Computed values

## RbK5P2 (space group P3m1, #156), -1.5% (0001) biaxial strain
HSE results
lattice constant a: 5.630 Å
lattice constant c: 10.28 Å
density: 2.018 g/cm³
mean distance to the nearest neighbour: 3.327 Å
shortest distance from K to its first shell of neighbours: 3.250 Å
longest distance from K to its first shell of neighbours: 3.708 Å

## rhombohedral Sb2Te3 (space group R-3m), +0.8% uniaxial strain along [1-100]
HSE06+D3(BJ) results
volume: 30.4 Å³ per atom
experiment: unstrained Sb2Te3 (R-3m): volume 31.24 Å³/atom (diffraction)

## Ca2SSe (space group R-3m, #166), uniaxial strain ε = +0.75% along [0001]
PBEsol on HSE06 bands+SOC results
electron mobility at 300 K (mean over directions): 69.54 cm²/(V s)
electron mobility at 300 K (along the stress): 69.20 cm²/(V s)
electron mobility at 300 K (across the stress, on average): 69.71 cm²/(V s)
hole mobility at 300 K (mean over directions): 38.17 cm²/(V s)
hole mobility at 300 K (along the stress): 24.82 cm²/(V s)
hole mobility at 300 K (across the stress, on average): 44.85 cm²/(V s)

## B20 CoSi (space group P213), +1.2% uniaxial strain along [110]
GFN1-xTB (tight binding) results
volume: 11.5 Å³ per atom

## NiCu5 (space group C2/m, #12)
SevenNet-l3i5 (machine-learned potential) results
volume: 11.6 Å³ per atom

## NbWMoO9 (space group P3m1, #156)
r2SCAN-L results
density of states within about 0.4 eV of the Fermi level: 0.431 states/eV per atom
largest spin moment on one atom: 0.000 μB

## Ni2InSn (space group P4/mmm, #123)
r²SCAN results
resistivity from phonons at 300 K (in the basal plane): 22.43 μΩ cm
resistivity from phonons at 300 K (along c): 21.77 μΩ cm
electron-phonon coupling constant λ: 0.655
electrons' mean free path at 300 K: 6.122 nm

## Hf2ZrSeTe5 (space group P3m1, #156), under 2 GPa
optB88-vdW results
density of states within about 0.2 eV of the Fermi level: 0.233 states/eV per atom

## tetragonal scheelite BiVO4 (space group I41/a), -1.5% biaxial strain in the (110) plane
r²SCAN results
static dielectric constant: 58.5
experiment: unstrained BiVO4 (C2/c): static permittivity 68 (ceramic, microwave frequency)

## Cd2SrO3 (space group P-3m1, #164)
PET-OMAD-S (machine-learned potential) results
remark: without LO-TO splitting
highest zone-center phonon frequency: 432 cm⁻¹

## Sr2AuCuAs2 (space group P-6m2, #187)
HSE results
theoretical band gap: 0.00 eV

## Ba2Au2Sn (space group Immm)
r2SCAN+SOC results
density of states within about 0.2 eV of the Fermi level: 0.281 states/eV per atom

## InCrO2 (space group R-3m, #166), +1% (11-20) biaxial strain
HSE results
remark: doubtful
theoretical band gap: 0.63 eV

## CSi9 (space group I-4)
MS1 results
remark: doubtful
mean electron effective mass: 0.28 electron masses

## BaRh3Al2 (space group P6/mmm, #191)
HISS results
theoretical band gap: 0.00 eV

## Y2Rh3Zn (space group R-3m, #166)
HSEsol results
theoretical band gap: 0.00 eV